First-principles data

DFT (r2SCAN) predicts that LaPd2Al3 in P6/mmm has a volume of 19 Å³/atom. In the lab, it shows a volume of 18.51 Å³/atom (diffraction).

DFT (r2SCAN) predicts that CsTlF4 in I4/mcm has a volume of 20 Å³/atom.

DFT (r2SCAN) gives Mg3Ru5PdSn3 in I-4m2, tetragonal a volume of 16 Å³/atom.

DFT (r2SCAN) gives Mn2Co5Sb in P4/mmm, tetragonal a volume of 13 Å³/atom.

DFT (r2SCAN) predicts that Zr5NbSn2 in P-4m2, tetragonal has a volume of 22 Å³/atom.

r2SCAN+U predicts that BaVO3 in Cmc2_1, orthorhombic has a volume of 18 Å³/atom.

DFT (r2SCAN) gives Li2Ni4In2C in P4/mmm, tetragonal a volume of 13 Å³/atom.

DFT (r2SCAN) gives LiCaBi in F-43m, cubic a volume of 31 Å³/atom.

DFT-PBE gives CuGaF6 in R-3, rhombohedral a volume of 12 Å³/atom.

DFT (r2SCAN) predicts that NbReB in P-62m, hexagonal has a volume of 13 Å³/atom.

DFT (r2SCAN) predicts that Ba2YInSe5 in Cmc21 has a volume of 30 Å³/atom. Experimentally, it has a volume of 29.37 Å³/atom (153 K, diffraction).

r2SCAN+U predicts that Mn2InSbO6 in R3, rhombohedral has a volume of 12 Å³/atom.